formula; space group; functional; cell volume per atom [Å³ per atom]; measured
CrAg7F12; R-3, #148; r2SCAN+U; 14.6; -
Zn2AgMn; Fm-3m, #225; DFT-r2SCAN; 14.9; -
ZnMgLa; P-62m, #189; DFT-r2SCAN; 25.2; -
Sn2Pd4La; I4/mcm, #140; DFT-r2SCAN; 20.0; -
Sr2Ag7In12; P-6; DFT-r2SCAN; 23.8; -
monoclinic strontium chromate(VI); -; DFT-r2SCAN; 14.3; volume 14.26 Å³/atom (diffraction)
Li3GdB2O6; P21/c, #14; DFT-r2SCAN; 10.4; volume 10.52 Å³/atom (diffraction)
Au7Pd5Ba; Imm2, #44; DFT-r2SCAN; 18.5; -